Computed values

Within PET-OMAD-S (machine-learned potential), orthorhombic TiWO5 in Pmc21, #26 is found to have a cell volume per atom of 15.8 Å³/atom.

InGa3P4 in R3m was studied in MACE-MPA-0 (machine-learned potential), where its cell volume per atom equals 22.3 Å³/atom.

Within PBE, monoclinic Zr2PtNiSi4 in Pm, #6 (-1% biaxial strain in the (001) plane) is found to have a cell volume per atom of 15.1 Å³/atom.

Within LDA, hexagonal AlBN2 in P-6m2, #187 is found to have a cell volume per atom of 11.8 Å³/atom.

Within PBE, cubic chromium monotelluride in Fm-3m, #225 is found to have a cell volume per atom of 23.4 Å³/atom. As measured, CrTe (P63/mmc) has a volume of 21.31 Å³/atom (diffraction).

orthorhombic lead titanate in Amm2, #38 (+1% biaxial strain in the (001) plane) was studied in MACE-MPA-0 (machine-learned potential), where its cell volume per atom equals 13.3 Å³/atom. Measurements on unstrained PbTiO3 (P4mm) find a volume of 12.67 Å³/atom (158 K, diffraction).

rhombohedral tungsten trifluoride in R-3c, #167 was studied in PBEsol, where its cell volume per atom equals 15.8 Å³/atom.

Within PBE+D3(BJ), orthorhombic Te3O4 in Pmmm, #47 (at 4 GPa) is found to have a cell volume per atom of 19.9 Å³/atom.

tetragonal YPbPS in P4/mmm, #123 was studied in PW91, where its cell volume per atom equals 24.5 Å³/atom.

trigonal BaK2S2 in P-3m1, #164 was studied in PBEsol, where its cell volume per atom equals 31.7 Å³/atom.

Within LDA, monoclinic ZrTi3O8 in Cm, #8 (+0.8% biaxial strain in the (100) plane) is found to have a cell volume per atom of 12.3 Å³/atom.

Within PBE, rhombohedral In2Al3As5 in R3m, #160 is found to have a cell volume per atom of 25.8 Å³/atom.

tetragonal molybdenum phosphide in I41md, #109 was studied in PBEsol, where its cell volume per atom equals 14.2 Å³/atom. As measured, MoP (P-6m2) has a volume of 14.35 Å³/atom (diffraction).

trigonal CaCdZnSb2 in P3m1, #156 was studied in SevenNet-0 (machine-learned potential), where its cell volume per atom equals 28.0 Å³/atom.

TiCoNiSi6 in P3m1 (at 7.5 GPa) was studied in PET-MAD-S 1.6 (machine-learned potential), where its cell volume per atom equals 13.2 Å³/atom.

Within PET-OMat-S (machine-learned potential), monoclinic Ge6SSe5 in C2/m, #12 is found to have a cell volume per atom of 22.3 Å³/atom.

Within LDA, rhombohedral Pb5S2Se3 in R-3m, #166 is found to have a cell volume per atom of 26.0 Å³/atom.

Within PBEsol, Ga3As2Sb in I-4m2 (remark: doubtful) is found to have a cell volume per atom of 24.8 Å³/atom.

rhombohedral NaZn2BO3F2 in R-3c, #167 (at 5 GPa) was studied in SevenNet-0 (machine-learned potential), where its cell volume per atom equals 11.9 Å³/atom.

Within PBE, monoclinic Ba2Sb2O5 in P21/c, #14 is found to have a cell volume per atom of 18.5 Å³/atom.

Within PET-MAD-S 1.6 (machine-learned potential), tetragonal W3MoSe12 in P4mm, #99 (remark: doubtful: it relaxed to a cell whose proportions differ from the given one's by over 8%) is found to have a cell volume per atom of 32.3 Å³/atom.

AlPO4 in Pnma was studied in PET-OMat-S (machine-learned potential), where its cell volume per atom equals 10.2 Å³/atom. In experiments on AlPO4 (P3121), the volume is 12.89 Å³/atom (diffraction).

monoclinic Hf2TiVO8 in Pm, #6 was studied in PBE, where its cell volume per atom equals 18.6 Å³/atom.

cubic Na4BrCl3 in Pm-3m, #221 (+1.5% biaxial strain in the (001) plane) was studied in r2SCAN+D3(BJ), where its cell volume per atom equals 23.0 Å³/atom.